formula & symmetry & functional & volume [Å³/atom] & experimental value \\
\hline
orthorhombic CuSe$_{3}$Br & Pmna & vdW-DF2 & 29 & volume 24.80 Å³/atom (diffraction) \\
spinel MnCr2S4 & Fd-3m & vdW-DF3-opt2 & 18 & volume 18.45 Å³/atom (diffraction) \\
hexagonal Au$_{2}$Nb & P6/mmm & r2SCAN0 & 17 & volume 16.69 Å³/atom (diffraction) \\
tetragonal thallium monosulfide & I4/mcm & LAK & 29 & volume 25.76 Å³/atom (diffraction) \\
B2 OsTi & Pm$\bar{3}$m & revTPSS & 14 & volume 14.61 Å³/atom (diffraction) \\
tetragonal Au$_{2}$Zr & I4/mmm & HSEsol & 18 & - \\
ZnAl2O4 spinel & Fd-3m & r2SCAN0 & 9 & volume 9.44 Å³/atom (diffraction) \\
monoclinic disodium trititanate (Na$_{2}$Ti$_{3}$O$_{7}$) & P2$_{1}$/m & r2SCAN+D3 & 12 & volume 12.16 Å³/atom (diffraction) \\
rock-salt sodium iodide & - & vdW-DF2 & 35 & volume 33.90 Å³/atom (diffraction) \\
Co2MnGe & Fm-3m & PET-OMATPES (a learned potential that was trained on r2SCAN), at its own relaxed structure and not DFT's & 11 & - \\
Cs2CO3 & P21/c & DFT (PBE) & 23 & volume 21.21 Å³/atom (diffraction) \\
rhombohedral indium trihydroxide (In(OH)$_{3}$) & R$\bar{3}$ & B3LYP & 9 & - \\
Tl2Hg3S4 & C2/c & r2SCAN+D3 & 26 & volume 25.07 Å³/atom (293 K, diffraction) \\
beta-manganous sulfide & F$\bar{4}$3m & DFT (PBE) & 21 & volume 21.95 Å³/atom (diffraction) \\
CsCl-type MgY & - & vdW-DF3-opt2 & 27 & volume 27.65 Å³/atom (diffraction) \\
Pb2(VO)3(SeO3)5 & Pnma & r2SCAN+D4 & 15 & volume 14.74 Å³/atom (293 K, diffraction) \\